DFT results

Crystal & Symmetry & Case & Method & Remark & Result & measured \\
\hline
monoclinic ordered ReBr₀.₅Cl₃.₅ & P2/c & - & r²SCAN+rVV10 & - & largest atomic moment 1.26 μB; lead of parallel spins over the best other order -58 meV per magnetic atom & - \\
tetragonal Mn-Co-Ir compound MnCo₂Ir & I4̄m2 & - & DFT (r2SCAN) & the magnetic order is undecided & magnetic moment 0.12 μB per atom & - \\
rhombohedral Ac-Co-Ni compound AcCoNi₂ & R3̄m & - & DFT-PBEsol & - & bulk modulus 93 GPa & - \\
monoclinic CuMg₃SbF₅ & P2₁ & - & r²SCAN+rVV10 & - & energy above competing phases 65 meV/atom & - \\
orthorhombic Cs-Mg-Au compound Cs₂MgAu₄ & Pnma & - & hybrid DFT (HSE06) & - & computed band gap 0.00 eV & - \\
orthorhombic Mg₂SiO₄ & Cmmm & (201) slab & DFT (r2SCAN) & - & ionization energy 5.94 eV & - \\
La3NiO4 & P-3m1 & - & DFT (r2SCAN) & - & formation energy -3.08 eV per atom & - \\
rhombohedral titanium niobium oxide (TiNb₃O₆) & R3̄ & - & r²SCAN+U+rVV10 & - & computed band gap 0.76 eV & - \\
SrCoSb2S5 & P21/c & - & DFT (r2SCAN) & - & largest atomic moment 2.17 μB; lead of parallel spins over the best other order -158 meV per magnetic atom & - \\
monoclinic potassium bismuth cadmium oxide (K₃BiCd₂O₆) & C2/m & - & r²SCAN+rVV10 & - & density 5.96 g/cm³; energy above competing phases -54 meV/atom; cohesive energy 3.58 eV/atom & - \\
tetragonal niobium vanadium selenide (NbV₂Se₂) & I4/mmm & - & r²SCAN+rVV10 & - & formation energy -0.61 eV per atom & - \\
orthorhombic Y-Mg-Co compound YMgCo₂ & Pmma & - & DFT-PBEsol & - & bulk modulus 81 GPa & - \\
Ti2P & Pnma & (101) surface & DFT (r2SCAN) & - & work function 4.02 eV & - \\
monoclinic LaMg₂MnGaP₄ & Cm & - & r²SCAN+rVV10 & - & volume 20.9 Å³ per atom & - \\
L21 Mn₂VSi & - & double counting: fixed, bands: pbesol, kelvin: 600 & PBEsol+DMFT at 600 K with a fixed double counting & - & magnetic ions' share of the states at the poorer edge of the gap by DMFT, taken as 0 if there is no gap or a wide band sets it 0.00 %; mean lasting moment of the Mn atoms by DMFT 0.34 μB & - \\
orthorhombic manganese iron boride (MnFeB) & Cmcm & (150) slab & DFT (r2SCAN) & - & surface energy 2.54 J/m² & - \\
monoclinic lead titanium tin oxide (Pb₅Ti₆SnO₁₈) & C2/m & - & r²SCAN+rVV10 & - & formation energy -2.58 eV per atom & - \\
cubic cobalt palladium sulfide (Co₄Pd₁₂S₇) & I4̄3m & - & DFT (r2SCAN) & - & volume 15.1 Å³ per atom & - \\
monoclinic ZnSiO₃ & Cm & - & DFT (r2SCAN) & - & volume 14.1 Å³ per atom & ZnSiO3 (C2/c): volume = 11.05 Å³/atom (diffraction) \\
trigonal Na-Ga-Sn compound NaGaSn₇ & P3m1 & - & r²SCAN+rVV10 & - & magnetic moment 0.00 μB per atom & - \\
cubic lithium magnesium rhodium hydride (LiMgRhH₆) & F4̄3m & - & DFT (r2SCAN) & - & shear modulus 42 GPa; Young's modulus 102 GPa & - \\
α-Cr & - & no spin & DFT (r2SCAN) & - & volume 11.3 Å³ per atom & Cr (Im-3m): volume = 11.99 Å³/atom (diffraction) \\
monoclinic ZnWSiN₄ & Pc & - & DFT (r2SCAN) & - & formation energy -0.61 eV per atom & - \\
orthorhombic niobium nickel phosphide (Nb₂Ni₃P₄) & Cmce & - & r²SCAN+rVV10 & - & magnetic moment 0.00 μB per atom & - \\
LiBe4H5(BH4)4 & P4/nmm & (100) surface & DFT (r2SCAN) & - & surface energy 0.11 J/m² & - \\
orthorhombic strontium cadmium aluminum fluoride (SrCdAlF₇) & Pnma & - & DFT (r2SCAN) & - & formation energy -3.56 eV per atom & - \\
monoclinic lanthanum scandium germanide (La₃ScGe₃) & Cc & - & DFT (r2SCAN) & - & formation energy -0.91 eV per atom & - \\
rhombohedral Ta-Mo-Fe compound Ta₃MoFe₈ & R3m & - & DFT (r2SCAN) & - & largest atomic moment 2.58 μB; magnetisation 1.33 T; size of the spin polarisation at Fermi level 24 %; lead of parallel spins over the best other order 10.9 meV per magnetic atom & - \\
orthorhombic bismuth iron oxide (Bi₂FeO₅) & Pnnm & - & r²SCAN+U+rVV10 & - & magnetic moment 0.00 μB per atom & - \\
Y3AlN4 & Cmc21 & - & DFT (r2SCAN) & - & density 5.33 g/cm³; energy above competing phases 48 meV/atom; cohesive energy 6.22 eV/atom & - \\
orthorhombic iron platinum silicide (FePtSi₂) & Pmn2₁ & - & DFT (r2SCAN) & - & volume 13.6 Å³ per atom & - \\
Gd2Zn2O5 & P2/m & - & DFT (r2SCAN) & - & formation energy -2.69 eV per atom & - \\